YScN2 [C2], neutral N vacancy (site 1 of 3), 36-atom cell, from the pure elements / r²SCAN / formation energy: 3.80 eV
La2RhPt3Si4 [P-4m2], nickel dopant on a silicon site (Ni_Si) (site 3 of 3), 6.25% Ni-doped / r²SCAN / a-axis length: 4.240 angstrom / c lattice constant: 10.03 angstrom / average nearest-neighbor distance at the 5-coordinate dopant site: 2.579 angstrom / ΔV_atom/V_atom: -0.124 %
VIr2Zn [P4/mmm] / HSE (remark: doubtful: it includes the strain energy of another functional's geometry) / ΔEf: -0.50 eV atom⁻¹
Ru2Ir3Co2 [C2/m], (1 0 0) slab, 4.3 Å thin film / r²SCAN / average distance from each atom to its closest neighbor: 2.518 angstrom / film thickness measured between the outermost atomic centers: 3.415 angstrom / shortest interatomic distance: 2.507 angstrom
Pb2SeTe [Pmn21], (100) surface, 4.5 Å film / GW (G₀W₀@r²SCAN) / theoretical min. direct gap: 2.533 eV [experiment: bulk PbSe0.5Te0.5 (alloy, Fm-3m): band gap = 0.3 eV (300 K, optical gap)]
Cr2C [R-3m], (11-20) slab, 5.5 Å thin film / HSE03 / work function φ: 4.12 eV
ZnIn2VO6 [P1], F substituting for O (site 3 of 6), 1 in 18 / HSE / theoretical max. energy gap near EF: 2.223 eV / theoretical gap between the highest occupied and lowest unoccupied levels: 2.223 eV / total magnetization of the cell: 4 μB / maximum site-projected spin moment: 1.631 μB
ZrTiMoIr [F-43m], neutral Ti-on-Ir antisite, 32-atom cell / r²SCAN+SOC / near-Fermi-level density of states (DOS, window half-width ≈ 0.4 eV): 0.648 states/eV per atom
Ba6Zn2HgIn3 [Immm] / r²SCAN-L (remark: doubtful: it includes the strain energy of another functional's geometry) / ΔEf: -0.39 eV atom⁻¹
K2CaSn2S4 [C2/m], (1 0 0) slab, 6.5 Å thin film / r²SCAN / surface energy σ: 0.28 J m⁻²
β-GaS [P63/mmc], Ni substituting for S, 1 in 16 / rVV10 / ΔE_sub: 2.81 eV
BeZnTe2 [P3m1] / MACE-MPA-0 (machine-learned potential) / min. optical phonon freq. at Γ (imag. as negative): 54.83 1/cm